Simulation summary

At the DFT-PBE level, CoWP in No. 62 (+1.2% equibiaxial strain in (001)) shows a cell volume per atom of 12.4 Å³/atom.
According to DFT-r2SCAN, ordered K₀.₅Li₀.₅TaO₃ in No. 155 has a cell volume per atom of 12.0 Å³/atom.
At the DFT-PBEsol level, ordered PbTi₀.₅Zr₀.₅O₃ in No. 123 shows a cell volume per atom of 13.2 Å³/atom.
According to DFT-PBE, titanium disilicide in No. 225 has a cell volume per atom of 17.6 Å³/atom. In experiments on TiSi2 (Fddd), the volume is 14.14 Å³/atom (diffraction).
At the MACE-MPA-0 (machine-learned potential) level, TlSbGe₂N₄ in No. 82 shows a cell volume per atom of 15.0 Å³/atom.
According to DFT-PBE, aluminum arsenate in No. 82 (+1.6% equibiaxial strain in (001)) has a cell volume per atom of 16.9 Å³/atom. Measurements on unstrained AlAsO4 (P3121) find a volume of 13.68 Å³/atom (diffraction).
At the DFT-PBE level, cubic strontium titanate (+1.6% equibiaxial strain in (001)) shows a cell volume per atom of 12.5 Å³/atom. Experiment gives unstrained SrTiO3 (Pm-3m) a volume of 11.91 Å³/atom (diffraction).
At the revPBE level, SrZnTaO₄ in No. 107 shows a cell volume per atom of 14.7 Å³/atom.
At the DFT-PBEsol level, ordered Ge₀.₅Sn₀.₅S₀.₅Se₀.₅ in No. 160 (8 GPa) shows a cell volume per atom of 20.3 Å³/atom.
According to PET-MAD-S 1.6 (machine-learned potential), chalcopyrite ZnSnP2 in I-42d has a cell volume per atom of 22.7 Å³/atom.
At the DFT (LDA) level, VOs₂Al in No. 225 shows a cell volume per atom of 13.2 Å³/atom.
At the rVV10 level, TaSn₂S₆ in No. 164 shows a cell volume per atom of 22.4 Å³/atom.
At the EAM (force field) level, TaWMo in Fmm2 (-1.5% biaxial strain in the (001) plane) shows a cell volume per atom of 16.1 Å³/atom.
At the DFT-PBE level, W₂MoGe₃Si₃ in No. 8 (under uniaxial strain of -1.5% in the [001] direction) shows a cell volume per atom of 14.4 Å³/atom.
At the DFT-PBEsol level, Ba₂GeVS₆ in No. 164 shows a cell volume per atom of 21.9 Å³/atom.
According to MACE-MPA-0 (machine-learned potential), Sn₂CGe in No. 31 has a cell volume per atom of 22.0 Å³/atom.
According to DFT-PBEsol, V₁₃Cu₃ in No. 123 has a cell volume per atom of 12.7 Å³/atom.
According to DFT-PBE, ScGaTa2O8 in Imm2 (at 5 GPa) has a cell volume per atom of 11.4 Å³/atom.
According to DFT-PBE, ZrTi₆N₇ in No. 166 (under uniaxial strain of +1.5% in the [11̄00] direction) has a cell volume per atom of 10.0 Å³/atom.
At the DFT-PBEsol level, PtRuNi₂Si₄ in No. 6 shows a cell volume per atom of 13.0 Å³/atom.
According to SevenNet-l3i5 (machine-learned potential), Ni₈As₆BiSb in No. 42 has a cell volume per atom of 15.6 Å³/atom.
According to DFT-PBE, Hf₂Ti₃Mo₃N₈ in No. 6 (under uniaxial strain of +1.5% in the [001] direction) has a cell volume per atom of 10.6 Å³/atom.
According to DFT-PBEsol, ordered Ga₀.₆Al₀.₄P in No. 160 has a cell volume per atom of 20.3 Å³/atom.
At the MACE-MPA-0 (machine-learned potential) level, fct PtCo (remark: not the ground state) shows a cell volume per atom of 13.5 Å³/atom. In the lab, PtCo (P4/mmm) shows a volume of 13.34 Å³/atom (diffraction).